First-principles data

[GW (G0W0 from PBE)] orthorhombic SiS2 (Ibam): calculated band gap = 4.4 eV
[DFT (PBEsol)] manganese orthosilicate (Mn₂SiO₄) (Fd3̄m) (remark: not the ground state): volume = 11 Å³ per atom [measured: Mn2SiO4 (Pnma): volume = 11.62 Å³/atom (diffraction)]
[GLLB-SC] Mo₂S₃Te (P3m1): hole mass (harmonic mean over directions) = 1.126 m_e
[DFT (PBE)] Sn₂GeSiO₈ (Cmmm): lowest optical phonon at the zone centre (negative if imaginary) = 121.7 cm⁻¹
[DFT-LDA] SrNbO₂Se (P4/mmm): volume = 17 Å³ per atom
[DFT (PBEsol)] TaCoAl2 (Fmmm), -0.8% uniaxial strain along [010]: volume = 14 Å³ per atom
[DFT (PBEsol)] Rb2CuCl4 (Cmce), +2% biaxial strain in the (001) plane: net moment = 0.1 μB per atom
[DFT (PBE)] Ba₂ZnOsO₆ (Fm3̄m): density of states within about 0.2 eV of the Fermi level = 0.466 states/eV per atom, spin polarisation near the Fermi level = 94.06 %, largest spin moment on one atom = 1.233 μB
[PBE+D3(BJ)] PbSiAs2 (R3m): density = 5.637 g/cm³, mean distance to the nearest neighbour = 2.458 Å, lattice constant a = 3.882 Å, lattice constant c = 26.07 Å, mean distance from the Si site to its 4 nearest neighbours = 2.430 Å
[rev-vdW-DF2] WMo₃Te₈ (Imm2): volume = 25 Å³ per atom
[r2SCAN meta-GGA] B2 CoAl (Pm-3m) (remark: without LO-TO splitting): top optical phonon = 348 cm⁻¹
[DFT (PBEsol)] LiZnP (F-43m), +2% biaxial strain in the (001) plane: hole mass (harmonic mean over directions) = 0.206 m_e, energy relative to the unstrained cell = 5.325 meV/atom, mean in-plane stress, positive in tension = 2.850 GPa
[PBE+D3(BJ)] HfMoS4 (Pm): density of states within about 0.2 eV of the Fermi level = 0.543 states/eV per atom
[DFT (PBEsol)] sodium bromide (NaBr) (Fm3̄m), using the AgBr cell parameters: mean distance to the nearest neighbour = 2.841 Å, mean distance from the Na site to its 6 nearest neighbours = 2.841 Å
[DFT (PBE)] Sc₅N₃P₂ (R3̄m) (remark: doubtful: it includes the strain energy of another functional's geometry): energy of formation = -1.6 eV per atom
[DFT (PBE)] Ba2CaHf3O9 (Amm2): density = 7.493 g/cm³, mean distance to the nearest neighbour = 2.206 Å, lattice constant a = 4.178 Å, lattice constant b = 5.915 Å, mean distance from the Hf site to its first shell of neighbours = 2.088 Å